Formula	Space group	System	Method	Remark	Result	lab value
cubic Ag2LiScCl6	Fm-3m	-	DFT-PBEsol	-	electron effective mass 0.34 electron masses	-
tetragonal RuNiAl2	P4/mmm	[100]–[001] shear strain: +3%	MACE-MPA-0 (machine-learned potential)	without LO-TO splitting	highest zone-center phonon 377 cm⁻¹	-
orthorhombic Zr2S3Te	Pmn21	biaxial ε_∥ = -1%, (010) plane	DFT (LDA)	-	volume 22.9 Å³ per atom	-
tetragonal KNi2Se2	I4/mmm	biaxial ε_∥ = -1%, (001) plane	DFT-PBEsol	-	volume 19.1 Å³ per atom	unstrained KNi2Se2 (I4/mmm): volume = 20.49 Å³/atom (300 K, diffraction)
tetragonal MnRu3	P4/mmm	-	DFT-PBEsol	doubtful	lowest optical phonon at the zone centre (negative if imaginary) 136.7 cm⁻¹	-
hexagonal Sc2GaAlO6	P-6m2	biaxial ε_∥ = -1.2%, (0001) plane	SevenNet-l3i5 (machine-learned potential)	-	volume 10.8 Å³ per atom	-
hexagonal Ti4CrAlN2	P-6m2	+1% strain along [0001], no Poisson relaxation	DFT-PBEsol	-	magnetic moment 0.29 μB per atom	-
Ba2PbSnO6	P4/mmm	-	DFT-PBE	-	lattice constant a 4.274 Å; lattice constant c 8.562 Å; density 7.396 g/cm³; mean distance to the nearest neighbour 2.285 Å; shortest distance from Sn to its first shell of neighbours 2.061 Å; longest distance from Sn to its first shell of neighbours 2.137 Å	-
ZrVC2	P4/mmm	-	PET-OMat-S (machine-learned potential)	without LO-TO splitting	highest zone-center phonon 698 cm⁻¹	-
AlB2-type TaB2	P6/mmm	-	DFT-PBEsol	-	density of states within about 0.2 eV of the Fermi level 0.326 states/eV per atom; mean Fermi velocity 8.862 10⁵ m/s	-
Ti5Al2C3	R-3m	+3% biaxial strain in the (0001) plane	DFT (r2SCAN)	-	strain normal to the (0001) plane -1.284 %	-
monoclinic TiGe3O8	C2/m	-	hybrid DFT (HSE06)	-	calculated band gap 3.53 eV	-
Y2NF2Br	P-6m2	-	PET-OMAD-S (machine-learned potential)	-	volume 17.3 Å³ per atom	-
matlockite-type BiOBr	-	+0.75% strain applied along the [100] axis	r2SCAN+D3(BJ)	-	volume 21.0 Å³ per atom	unstrained BiOBr (P4/nmm): volume = 20.64 Å³/atom (diffraction)
orthorhombic NbTaO4	Pmn21	-	DFT-PBE	-	density of states within about 0.4 eV of the Fermi level 0.446 states/eV per atom	-
CsKH6SnO6	R3	-	DFT-PBE	-	volume 12.3 Å³ per atom	-